B5P2AsSb2 (R3m) | GGA-PBEsol | calculated minimum vertical band gap 1.199 eV
LiNa$_{2}$SbS$_{4}$ (P$\bar{4}$2m, No. 111) | HSE | electron effective mass 0.69 m_e
Au$_{4}$Rb$_{4}$Se$_{2}$TeS (Imm2, No. 44) | r2SCANh+SOC | enthalpy of mixing ΔH$_{mix}$ from the Amm2 end members Rb$_{2}$Au$_{2}$SeTe and Rb$_{2}$Au$_{2}$SeS 1.974 meV/atom
CuRb$_{2}$F$_{5}$ (P4/mmm, No. 123) | GGA-PBEsol (remark: not the ground state) | DOS near E$_{F}$ (about ±0.2 eV) 0.413 states/eV per atom | spin polarization near the Fermi level 79.41 % | largest local spin magnetic moment μ$_{spin}$ 0.579 μB
B$_{3}$GaAs$_{4}$ (P3m1, No. 156), constrained to the B$_{3}$GaP$_{4}$ lattice | r²SCAN | average nearest-neighbor distance ⟨d$_{NN}$⟩ 2.028 Å | mean distance between the As site and its first-shell neighbors 2.019 Å
Be$_{4}$Pb$_{2}$S$_{3}$Se$_{3}$ (P3m1, No. 156) | HSE | min. optical phonon freq. at Γ (imag. as negative) -31.88 cm-1
Cu2CdSiSe4 (Pmn21), +2% uniaxial strain along [010] | GLLB-SC | calculated minimum vertical band gap 1.495 eV
In$_{5}$NAs$_{4}$ (Imm2, No. 44) | LDA | calculated VBM–CBM gap 0.0 eV
ZrHfS$_{3}$Se (Pm, No. 6) | DD-r2SCANH | calculated VBM–CBM gap 1.7 eV
Ni$_{7}$Fe (Fm$\bar{3}$m, No. 225), constrained to the FePd$_{7}$ lattice | GGA-PBEsol | total magnetic moment per atom 1.0 Bohr magnetons per atom
Zr3Ti6CN2 (C2/m) | HSE | DOS near E$_{F}$ (about ±0.4 eV) 0.466 states/eV per atom | highest zone-center phonon frequency of the computed cell 665.9 cm-1 | enthalpy of mixing ΔH$_{mix}$ from the Cmmm end members ZrTi$_{2}$N and ZrTi$_{2}$C -1.488 meV/atom
PdNb$_{3}$ (Pm$\bar{3}$n, No. 223) | GGA-PBEsol | highest zone-center phonon frequency of the computed cell 244.2 cm-1 | Poisson's ratio (Voigt–Reuss–Hill average) 0.335 | polycrystalline longitudinal sound velocity 5.662 km s⁻¹ | v$_{t}$ (polycrystal) 2.821 km s⁻¹ | θ$_{D}$ from the mean sound velocity 367.6 K
wolframite-type MoMgO$_{4}$ | PET-OMat-S (machine-learned potential) | V/N 11 A^3/atom; vs experiment: MoMgO4 (C2/m): volume 13.23 Å³/atom (293 K, diffraction)
In4AlAs5 (I-4) | GW (G0W0@HSE06) | calculated minimum vertical band gap 0.935 eV
La$_{2}$AsTe (R$\bar{3}$m, No. 166), under biaxial strain of +0.5% in the (11$\bar{2}$0) plane | r2SCAN+SOC | DOS near E$_{F}$ (about ±0.2 eV) 0.443 states/eV per atom | average Fermi velocity 5.352 10⁵ m/s | total energy per atom referenced to zero strain 0.572 meV/atom | avg. in-plane stress (+ = tension) 0.576 GPa
Sc$_{2}$Ba$_{2}$O$_{5}$ (P4/mmm, No. 123), P = 3 GPa | LDA | V/N 15 A^3/atom
AlGaB$_{2}$N$_{4}$ (Pm, No. 6), under biaxial strain of +3% in the (010) plane | GGA-PBEsol | V/N 9 A^3/atom
InAu$_{2}$Cu (P4/mmm, No. 123) | GGA-PBEsol | product of resistivity and electron mean free path, averaged over directions 8.674 10⁻¹⁶ Ω m² | ρλ figure of merit for basal-plane transport 8.876 10⁻¹⁶ Ω m² | bulk resistivity × MFP, c direction 8.298 10⁻¹⁶ Ω m² | Poisson's ratio (Voigt–Reuss–Hill average) 0.411 | polycrystalline longitudinal sound velocity 3.478 km s⁻¹ | v$_{t}$ (polycrystal) 1.351 km s⁻¹
Al$_{5}$Ag$_{3}$ (P$\bar{6}$m2, No. 187) | r²SCAN | e-ph resistivity at room temperature (I ∥ ab) 9.818 uOhm cm | e-ph resistivity at room temperature (I ∥ c) 13.58 uOhm cm | electron-phonon coupling strength λ 0.432 | electronic mean free path ℓ at room temperature 11.66 nm
MoSi2-type AlCr$_{2}$ | HSE12 | min. optical phonon freq. at Γ (imag. as negative) 275.8 cm-1
zinc-blende BeSe (F-43m) | LDA | V/N 16 A^3/atom
BaCaAs2 (P-6m2), +2% uniaxial strain along [1-100] | HSE | calculated VBM–CBM gap 0.5 eV
MnZn3Te4 (P-42m), +1.6% biaxial strain in the (110) plane | GGA-PBEsol | V/N 29 A^3/atom
Al$_{3}$PdFe$_{2}$ (P$\bar{3}$m1, No. 164) | MS-B86bl | V/N 12 A^3/atom
CaBa$_{2}$B$_{2}$Se$_{4}$S$_{2}$ (P$\bar{1}$, No. 2) | SevenNet-l3i5+D3(BJ) (machine-learned potential) | formation energy per atom -1.3 eV/atom
ZnFe$_{2}$Y$_{3}$ (P4/mmm, No. 123) | MACE-MPA-0 (machine-learned potential) (remark: doubtful: it relaxed to a cell whose proportions differ from the given one's by over 8%; without LO-TO splitting) | maximum zone-center phonon frequency (no LO-TO splitting) 153 cm-1
In$_{2}$Ga$_{4}$PSb$_{5}$ (P3m1, No. 156) | GGA-PBEsol | V/N 29 A^3/atom
LaCuO3 (R-3c) | LDA | DOS near E$_{F}$ (about ±0.2 eV) 0.273 states/eV per atom
Ru2CoAl3 (P4/mmm) | GGA-PBEsol | formation energy per atom -0.6 eV/atom
Ag2ScBO4 (I-4), +2.4% shear strain between [100] and [001] | PET-MAD-S 1.6 (machine-learned potential) | total energy per atom referenced to zero strain 0.055 meV/atom | shear stress τ 0.177 GPa
KLiCdO2 (C2/m) | LDA (remark: doubtful: it includes the strain energy of another functional's geometry) | formation energy per atom -1.6 eV/atom
AlPd$_{2}$Ta (P4/mmm, No. 123), under biaxial strain of +1% in the (001) plane | HISS+SOC (remark: without LO-TO splitting) | maximum zone-center phonon frequency (no LO-TO splitting) 288 cm-1